{"compound": "titanium niobium antimonide TiNbSb", "space_group": "I4/mmm", "method": "MS0", "calculated E_gap [eV]": 0.00}
{"compound": "CuNi5Al2", "space_group": "I4/mmm", "method": "r2SCAN+rVV10", "calculated E_gap [eV]": 0.00}
{"compound": "cadmium tin nitride (CdSnN2)", "space_group": "I-42d", "method": "HSE06 hybrid DFT", "calculated E_gap [eV]": 0.58}
{"compound": "ordered Hg0.5Cd0.5Te", "space_group": "P63mc", "system": "in the HgZnTe2 lattice", "method": "PBE0", "calculated E_gap [eV]": 1.54}
{"compound": "TiMnSb", "space_group": "P4/nmm", "system": "+2.25% shear strain between [001] and [100]", "method": "PBEsol+DMFT", "calculated E_gap [eV]": 0.00}
{"compound": "C4H12Al2B12Cl12", "space_group": "P21/c", "method": "DD-r2SCANH", "calculated E_gap [eV]": 6.19}
{"compound": "Zn2SnSiSb4", "space_group": "I-4", "method": "SCAN0", "calculated E_gap [eV]": 1.52}
{"compound": "intermetallic Hf6NiGa2", "space_group": "P-62m", "method": "DFT (PBEsol)", "calculated E_gap [eV]": 0.00}
{"compound": "Sr2NiO2Cl2", "space_group": "I4/mmm", "system": "spin-paired calculation", "method": "DFT-LDA", "calculated E_gap [eV]": 0.00}
{"compound": "SrRh2SiGe", "space_group": "I4mm", "method": "HSE06 hybrid DFT", "calculated E_gap [eV]": 0.00}
{"compound": "tantalum cobalt selenide TaCoSe2", "space_group": "P21/c", "system": "at 6 gigapascals", "method": "PBEsol+DMFT", "calculated E_gap [eV]": 0.00}
{"compound": "yttrium nickel germanide Y6NiGe2", "space_group": "P-62m", "system": "(10-10)-plane biaxial strain: +2%, cell clamped out of plane", "method": "HISS", "calculated E_gap [eV]": 0.00}
{"compound": "intermetallic Mg3Ni2In2", "space_group": "R-3m", "method": "HSE06 hybrid DFT", "calculated E_gap [eV]": 0.00}
{"compound": "zinc bromide ZnBr3", "space_group": "C2", "system": "in the CdBr3 lattice", "method": "HSE06 hybrid DFT", "calculated E_gap [eV]": 3.56}
{"compound": "C6H6AlIO2", "space_group": "P-1", "system": "at 1 GPa", "method": "r2SCAN+D3(BJ)", "calculated E_gap [eV]": 3.13}
{"compound": "Sn6H18F2N2Pd", "space_group": "C2/m", "method": "GW (G0W0@PBE)", "calculated E_gap [eV]": 3.83}
{"compound": "Ta3Nb2W3", "space_group": "Immm", "method": "DFT (PBEsol)", "calculated E_gap [eV]": 0.00}
{"compound": "YGa3", "space_group": "Pm-3m", "system": "-2% biaxial strain in the (001) plane", "method": "LAK", "calculated E_gap [eV]": 0.00}
{"compound": "lead ferrotantalate (Pb2FeTaO6)", "space_group": "P4/mmm", "system": "(110)-plane biaxial strain: -3.6%, cell clamped out of plane", "method": "r2SCAN meta-GGA", "remark": "not the ground state", "calculated E_gap [eV]": 0.00}
{"compound": "tungsten titanium telluride WTiTe4", "space_group": "Cmm2", "method": "HSE06 hybrid DFT", "calculated E_gap [eV]": 0.00}
{"compound": "ordered GeSe0.5Te0.5", "space_group": "Pmn21", "system": "(010)-plane biaxial strain: +2.4%, cell clamped out of plane", "method": "vdW-DF3-opt1", "calculated E_gap [eV]": 0.71}
{"compound": "Sr2Ti2Sb2OF2", "space_group": "I4/mmm", "method": "BLYP", "calculated E_gap [eV]": 0.00}
{"compound": "intermetallic AgScInAl", "space_group": "Pmmm", "system": "+0.75% uniaxial deformation along [010]", "method": "r2SCAN meta-GGA", "calculated E_gap [eV]": 0.00}
{"compound": "rubidium bismuth vanadium oxide RbBiV2O6", "space_group": "I-42m", "method": "DFT-LDA", "calculated E_gap [eV]": 0.00}
{"compound": "NiAs-type MgTe", "space_group": "P63/mmc", "system": "+1% uniaxial strain along [1-100]", "expt.": "unstrained MgTe (F-43m): band gap = 3.6 eV", "method": "HSE06 hybrid DFT", "calculated E_gap [eV]": 1.44}
{"compound": "C30H15IN9", "space_group": "P1", "system": "at 1 gigapascals", "method": "r2SCAN+D3(BJ)", "remark": "doubtful: the cell isn't fully relaxed", "calculated E_gap [eV]": 0.09}
{"compound": "AgPtIn3", "space_group": "P2/m", "method": "SCAN", "calculated E_gap [eV]": 0.00}
{"compound": "thallium manganese tin telluride Tl2MnSnTe4", "space_group": "I-42m", "method": "HSEsol", "calculated E_gap [eV]": 1.01}
{"compound": "MoW3S7Se", "space_group": "P3m1", "method": "rev-vdW-DF2", "calculated E_gap [eV]": 0.58}
{"compound": "hafnium iron oxide HfFe2O", "space_group": "Cmmm", "system": "moments aligned in the same direction", "method": "r2SCAN meta-GGA", "calculated E_gap [eV]": 0.00}
{"compound": "zinc aluminum gallium oxide Zn4AlGaO7", "space_group": "P63/mmc", "system": "biaxially strained by +3% in the (0001) plane", "method": "LC-ωPBE", "calculated E_gap [eV]": 8.63}
{"compound": "sodium lithium scandium sulfide NaLiSc2S4", "space_group": "P3m1", "method": "sX-LDA", "calculated E_gap [eV]": 2.20}